Simulation summary

compound & space group & system & method & remark & E_vac − E_VBM [eV] & measured \\
\hline
Cs2Se & Pnma & (001) surface, 10.7 Å film & HSE06@PBE & - & 3.38 & - \\
BiSb3O4Br4 & - & sheet & LDA & doubtful & 6.89 & - \\
CdZnS2 & P3m1 & (11-20) surface, 7.9 Å film & PBE+D4 & - & 6.15 & - \\
1T-HfS₂ & No. 164 & 2D slab, 1 layer thick & HSE06@PBE & - & 6.89 & - \\
InAl₂As₃ (100) surface & No. 119 & 8.2 Å slab & revPBE & - & 4.94 & - \\
SnGeBi₂Sb₂Te₈ & - & 2D slab & PBE & doubtful & 4.48 & - \\
rutile-type SiO₂ (110) surface & - & 6.0 Å slab & PBE & - & 8.11 & SiO2 (amorphous): ionisation energy 9.4 eV \\
ZrSSe & - & 2D slab & PBEsol & - & 5.78 & - \\
ZrSiN₂O (010) surface & No. 9 & 11.5 Å slab & PBE & - & 6.08 & - \\
monoclinic Li₂CO₃ (001) surface & - & 11.5 Å slab & PBEsol & - & 6.18 & - \\
TiO₂ (112̄0) surface & No. 180 & 9.5 Å slab & PBE & - & 7.20 & TiO2 (phase not stated): ionisation energy 7.3 eV \\
Cd₃SSeTe (010) surface & No. 44 & 8.8 Å slab & PBE & - & 5.42 & - \\
CaMg₂Sb₂ (0001) surface & No. 164 & 22.4 Å slab & PBE & - & 3.58 & - \\
CdHgSe2 & P3m1 & (11-20) surface, 6.6 Å film & PBE & - & 5.69 & - \\
AsN & No. 36 & 2D slab, 3-layer slab & HSE06@PBE & - & 5.46 & - \\
orthorhombic SnSe & No. 62 & 2D slab, 2-layer slab & LDA & - & 4.60 & SnSe (orthorhombic (GeS-type, Pnma)): ionisation energy 4.92 eV ((100) face, XPS secondary cut-off) \\
tetragonal AgI & P4/nmm & sheet, 2 layers & r2SCAN+rVV10 & - & 5.81 & - \\
Li₂CaGeO₄ (100) surface & No. 121 & 7.7 Å slab & PBEsol & - & 7.06 & - \\
BaAl₂Te₄ (100) surface & No. 97 & 12.7 Å slab & HSE06 & - & 5.90 & - \\
InN (101̄0) surface & - & 9.2 Å slab & PBEsol & - & 5.19 & - \\
Pb₂ZrTiO₆ (010) surface & No. 38 & 4.0 Å slab & PBE & - & 4.94 & - \\
MnBi₂Te₄ & No. 166 & 2D slab, 1 layer thick & LDA & - & 4.86 & - \\
AlBN₂ (010) surface & No. 8 & 6.8 Å slab & PBEsol & - & 4.62 & - \\
cubic SrCl₂ (110) surface & - & 7.3 Å slab & PBEsol & - & 5.95 & - \\
beta-Si₃N₄ (0001) surface & - & 5.8 Å slab & HSE06@PBE & - & 7.08 & - \\
CaPbTe₂ & - & (112̄0) thin film, ~9 Å thick ({110} of the parent cubic lattice) & LDA & - & 4.82 & - \\
Ga2Al2P3Cl3 & - & (100) film, about 10 Å thick (on the ordered crystal's own axes), with N for the outermost P & PBE & - & 6.50 & - \\
rock-salt TlBr (001) surface & - & 13.5 Å slab & PBE0@PBE & - & 6.44 & - \\
B2 CsI (110) surface & - & 19.1 Å slab & RPBE+D3(BJ) & - & 4.88 & CsI (Pm-3m): ionisation energy 6.45 eV (photoelectric threshold) \\
W₂MoS₃Se₃ & No. 8 & 2D slab, 1 layer thick & HSE06@PBE & doubtful & 5.71 & - \\
Al₂O₃ & - & (0001) thin film, thickness ≈ 9 Å & optB88-vdW & - & 7.01 & - \\
Sn₂SSe & No. 26 & 2D slab, 1 layer thick & PBE & doubtful & 4.56 & - \\